Task: estimate the rigid-ion Morse (force field) result for cubic magnesium zinc oxide (MgZnO2) in F-43m.
Answer: mean atomic volume 11.9 Å³/atom

Q: What does GGA-PBEsol give for trigonal scandium ruthenium nitride (Sc5RuN6) in P-3m1?
A: The mean atomic volume is 10.8 Å³/atom.

Q: What does Stillinger-Weber (force field) give for orthorhombic Zn7S6Se in Imm2 (remark: without LO-TO splitting)?
A: The highest phonon wavenumber at q = 0 (without LO–TO splitting) is 468 1/cm.

Q: What does PBE0@PBE give for InGaAl2S6 in P-3m1?
A: The theoretical E_gap is 2.45 eV.

Q: What does GGA-PBEsol give for hexagonal carborundum in P63mc (+1% biaxial strain in the (0001) plane)?
A: The mean atomic volume is 10.5 Å³/atom.
Experiment gives unstrained SiC (R3m) a volume of 10.33 Å³/atom (diffraction).

Task: estimate the GGA-PBEsol result for monoclinic Sn2Si3Ge5 in Cm (-1.2% biaxial strain in the (100) plane) (remark: doubtful).
Answer: electronic density of states near the Fermi level (within about 0.2 eV) 0.031 states/eV per atom

Q: What does GGA-PBE give for SnGe3 in P-4m2?
A: The a-axis length is 4.233 Å, the lattice constant c is 6.012 Å, the D_calc is 5.189 g/cm³, the ⟨dNN⟩ is 2.567 Å, the min. Sn–1NN distance is 2.657 Å and the longest Sn–neighbour distance in the first coordination sphere is 2.657 Å.

Task: estimate the CHGNet 0.3.0 (machine-learned potential) result for tetragonal aluminum orthotantalate in P-421m.
Answer: mean atomic volume 11.0 Å³/atom
Experiment gives AlTaO4 (C2/m) a volume of 11.73 Å³/atom (diffraction).

Task: estimate the vdW-DF-C09 result for K2WAgBr6 in Fm-3m (at 1 GPa).
Answer: mean atomic volume 28.4 Å³/atom

Task: estimate the PET-OMat-S (machine-learned potential) result for rhombohedral lead hafnium titanium oxide (Pb2HfTiO6) in R3m (+1.5% biaxial strain in the (11-20) plane).
Answer: E_strained − E_unstrained 3.633 meV per atom and mean in-plane stress σ∥ (positive = tensile) 2.765 GPa

Q: What does GGA-PBEsol give for Pb2ZrTiO6 in Imm2 (+1.5% shear strain between [001] and [010])?
A: The CBM effective mass is 0.91 m_0.

Task: estimate the GGA-PBEsol result for trigonal intermetallic CoRuCu in P3m1.
Answer: ΔEf 0.22 eV/atom

Task: estimate the GGA-PBE result for InGaAlAs3 in P3m1 (+1.5% uniaxial strain along [11-20]).
Answer: theoretical E_gap 0.00 eV

Task: estimate the GGA-PBEsol result for monoclinic lithium nickel hafnium sulfide (Li2NiHfS4) in P2/m.
Answer: average Hf-site bond length (6 nearest neighbors) 2.525 Å

Q: What does GGA-PBEsol give for Sc3TlN in Pm-3m?
A: The D_calc is 6.793 g/cm³, the ⟨dNN⟩ is 2.393 Å, the a-axis length is 4.420 Å and the average Tl-site bond length (12 nearest neighbors) is 3.125 Å.

Q: What does DFT-LDA give for hexagonal cadmium mercury telluride (CdHgTe2) in P-6m2 (remark: doubtful: it relaxed to a cell whose proportions differ from the given one's by over 8%)?
A: The mean atomic volume is 32.5 Å³/atom.